At the G₀W₀@r²SCAN level, cubic AlN (space group P4332, No. 212) shows a lowest direct QP gap from one-shot GW starting from r2SCAN of 2.21 eV and an E_g,dir − E_g (G0W0 on r2SCAN) of 0.00 eV. In the lab, AlN (F-43m) shows a smallest direct gap of 5.93 eV (film, spectroscopic ellipsometry).
At the HSE06+D3 level, orthorhombic BHSe (space group Pnnm, No. 58) shows a calculated band-gap energy of 4.10 eV.
At the DFT (r2SCAN) level, cubic Fe5O8 (space group F-43m, No. 216) shows a heat of formation of -1.46 eV atom⁻¹.
At the DFT (r2SCAN) level, tetragonal ZnLi2GeS4 (space group I-4, No. 82) (temperature: 300) shows a max. principal κ_L (300 K, BTE, r2SCAN) of 12.78 W/m-K, an isotope-pure κ_ph at T = 300 K, averaged over directions (BTE, r2SCAN) of 10.64 W/m-K, a four-phonon (4ph) share of scattering among the phonons responsible for heat transport at 300 K from the Peierls–Boltzmann equation in r2SCAN of 10.2 %, a phonon MFP at 50% of cumulative κ_L at 300 K from the Boltzmann transport equation with r2SCAN of 106.3 nm, a BTE-calculated LTC along the a axis at 300 K using r2SCAN of 8.96 W/m-K and a b-axis κ_l at T = 300 K obtained by solving the BTE with the r²SCAN functional of 8.96 W/m-K.